RbLiBeF4 in P63; r2SCAN + spin-orbit coupling; r2SCAN-calculated gap including spin-orbit effects: 7.80 eV
body-centered cubic silver phosphate; r2SCAN + spin-orbit coupling; r2SCAN-calculated gap including spin-orbit effects: 0.58 eV
Y4N2Te3 in P2_1/c; r2SCAN + spin-orbit coupling; r2SCAN-calculated gap including spin-orbit effects: 1.81 eV
LiAsSe2 in P1; r2SCAN + spin-orbit coupling; r2SCAN-calculated gap including spin-orbit effects: 0.95 eV [expt.: LiAsSe2 (Cc): band gap = 1.06 eV (powder)]
Sr3P4 in Fdd2; r2SCAN + spin-orbit coupling; r2SCAN-calculated gap including spin-orbit effects: 1.09 eV
Bi25VO40 in C2; r2SCAN + spin-orbit coupling; r2SCAN-calculated gap including spin-orbit effects: 2.08 eV
Ca4AsS2Br in I4/mmm; r2SCAN + spin-orbit coupling; r2SCAN-calculated gap including spin-orbit effects: 1.61 eV
K2CuNbS4 in Fddd; r2SCAN + spin-orbit coupling; r2SCAN-calculated gap including spin-orbit effects: 2.20 eV
RbSr(BH4)3 in Pna2_1; r2SCAN + spin-orbit coupling; r2SCAN-calculated gap including spin-orbit effects: 6.35 eV
ScTiTaO6 in P42nm; r2SCAN + spin-orbit coupling; r2SCAN-calculated gap including spin-orbit effects: 2.74 eV
Rb2K3NaCl6 in C2/m; r2SCAN + spin-orbit coupling; r2SCAN-calculated gap including spin-orbit effects: 5.67 eV
LaTa3O9 in Pnma; r2SCAN + spin-orbit coupling; r2SCAN-calculated gap including spin-orbit effects: 3.27 eV [expt.: LaTa3O9 (perovskite): band gap = 3.87 eV]
Ba3Sb4Se9 in P2_1/c; r2SCAN + spin-orbit coupling; r2SCAN-calculated gap including spin-orbit effects: 1.10 eV
TlZn2F5 in Cmcm; r2SCAN + spin-orbit coupling; r2SCAN-calculated gap including spin-orbit effects: 3.65 eV
FrLaS2 in P6_3/mmc; r2SCAN + spin-orbit coupling; r2SCAN-calculated gap including spin-orbit effects: 2.79 eV
SnAs4Se7 in P-3m1; r2SCAN + spin-orbit coupling; r2SCAN-calculated gap including spin-orbit effects: 0.32 eV
CsHgSbCl6 in P312; r2SCAN + spin-orbit coupling; r2SCAN-calculated gap including spin-orbit effects: 2.78 eV
KCd2P3O10 in P2_1/m; r2SCAN + spin-orbit coupling; r2SCAN-calculated gap including spin-orbit effects: 4.27 eV
KLiTlF5 in C2/c; r2SCAN + spin-orbit coupling; r2SCAN-calculated gap including spin-orbit effects: 3.96 eV
K2CdZn2S4 in C2/m; r2SCAN + spin-orbit coupling; r2SCAN-calculated gap including spin-orbit effects: 2.46 eV
barium tetraborate in Pmn2_1; r2SCAN + spin-orbit coupling; r2SCAN-calculated gap including spin-orbit effects: 7.54 eV
LiMgInCl6 in P-31c; r2SCAN + spin-orbit coupling; r2SCAN-calculated gap including spin-orbit effects: 4.23 eV
KTl2BSe3 in P2_1/m; r2SCAN + spin-orbit coupling; r2SCAN-calculated gap including spin-orbit effects: 1.09 eV
Li4BeH6 in Cc; r2SCAN + spin-orbit coupling; r2SCAN-calculated gap including spin-orbit effects: 5.12 eV